We ran r2SCAN+rVV10 on Ba3SeS2 (space group P-3m1) and found that its electric field gradient Vzz at Se is 0.95 ×10²¹ V/m², its η of the EFG at Se is 0.00, its electric field gradient Vzz at S is -0.187 ×10²¹ V/m², its η of the EFG at S is 0.00, its S quadrupolar coupling constant CQ (absolute value) is 0.314 MHz and its max. NQR freq. (S) is 0.157 MHz.
We ran r2SCAN+U on Ba₃NiO₅ (space group I4/mcm) and found that its log-log slope of magnetic moment versus volume is 0.07 and its modulus of hydrostatic compression is 78.6 GPa.
Measurements on MgAl2S4 (Pnma) find a band gap of 4.14 eV (single crystal, 300 K, optical energy gap). We ran GW (G0W0@r2SCAN) on MgAl₂S₄ (space group R-3m) and found that its theoretical direct band gap is 4.06 eV, its quasi-particle pole strength at the valence band top is 0.79 and its CBM quasiparticle weight Z is 0.82.
When W3MoSe4S4 (space group P-6m2) is calculated with HSE06 hybrid DFT, the theoretical direct band gap is 1.27 eV, the theoretical band gap including spin-orbit coupling is 0.97 eV and the theoretical smallest direct gap including spin–orbit coupling (SOC) is 0.97 eV.
We ran r2SCAN meta-GGA on La₂HfN₂Se₂ (space group I4/mmm) and found that its bulk modulus K is 103 GPa.
We ran r2SCAN+rVV10 on K₂Cr₂USe₆ (space group C2/m) and found that its site-projected magnetic moment of Cr is 2.97 μB and its site-projected magnetic moment of U is 2.02 μB.
We ran r2SCAN+rVV10 on KTaH₂Cl₈ (space group P-1) and found that its ΔEf is -1.43 eV atom⁻¹.
When LiNp₂MoO₈ (space group Cmmm) is calculated with r2SCAN meta-GGA, the hole effective mass along [010] is 5.1 m_0, the effective hole mass along the crystallographic c axis is 8.8 m_0 and the effective mass of holes in the a direction is 49 m_0.